Simulation summary

formula	space group	case	method	calculated band gap [eV]	measured
C3I6	P-1	-	HSE06+D3(BJ)	1.68	-
Mo2Re2S7Se	P3m1	under an applied pressure of 1 GPa	r2SCAN+D3(BJ)	0.00	-
C54 TiGe2	Fddd	+3% strain applied along the [100] axis	HSE06	0.00	unstrained TiGe2 (Fddd): band gap = 0 eV (metallic, no gap)
Nb2GaC MAX phase	-	-	MGGAC	0.00	-
Nb2MoO8	Cmm2	-	B3LYP	2.80	-
Sc2Se2Te	R3m	-	rVV10	0.42	-
LaIrAl6	P4/mmm	-	WC	0.00	-
MgAu2Ga	Fm-3m	+0.8% biaxial strain parallel to (001)	LDA	0.00	-
Sc4Bi3Se	Cmmm	at 1.5 GPa	PBEsol	0.00	-
RbIF	I4/mmm	-	TPSS	1.68	-
C2N2S	Pbca	+2% biaxial strain parallel to (100)	r2SCAN+D3(BJ)-ATM	4.05	-
C12H10Cl2HgN2O4	P-1	under an applied pressure of 1 GPa	HSE06+D3(BJ)	3.23	-
Ti4CoAl3	Cm	+0.5% biaxial strain parallel to (001)	SOGGA11	0.00	-
Co5Al	P-62m	-1% biaxial strain in the (0001) plane	r2SCAN	0.00	-
Ta5MoSi4	P4/m	-	r2SCAN	0.00	-
BaVF6	R-3	-	HSE06	3.19	-
CdAl4SbAs3Se	Pm	+1.5% biaxial strain parallel to (100)	HSE06	1.52	-
γ-PbGe4O9	-	uniaxial ε_[100] = +3.6%, ε⊥ = 0	HSEsol	5.15	-
InAl3As4	Fmm2	-	sX-LDA	1.81	-
PbSn5S6	C2/m	-	r2SCAN+rVV10	0.00	-
MgMoN2	P63/mmc	+1.5% biaxial strain in the (0001) plane	PBE0@PBE	1.65	-
PtSn4	Ccce	+1% uniaxial strain along [100]	HSE12	0.00	unstrained PtSn4 (orthorhombic PtSn4 type, Ccce): band gap = 0 eV (metallic, no gap)
Pb5SnZnSe7	R3m	under an applied pressure of 6 GPa	HSE06	0.00	-
Cs2RbFeF6	I4/m	spins alternating (101) planes	HSE06	5.27	-
TlSe-type InGaTe2	I4/mcm	-3% equibiaxial strain in (100), other strain components zero	PBEsol	0.00	-
BaCaMo2O8	I-4	-	HSE06	5.13	-
Mo3ReS6Te2	Imm2	+1.5% biaxial strain parallel to (010)	rev-vdW-DF2	0.00	-
Al3S4	Fd-3m	-	r2SCAN+D4	0.00	-
PCl5	P21/c	-	GW (G0W0@PBE)	5.28	-
InAlNSb	P3m1	-	PBEsol	0.00	-
Sr4CoNi3Ga8	Cm	-	HSE06	0.00	-
YAlTa2O8	P2	-	r2SCAN	4.20	-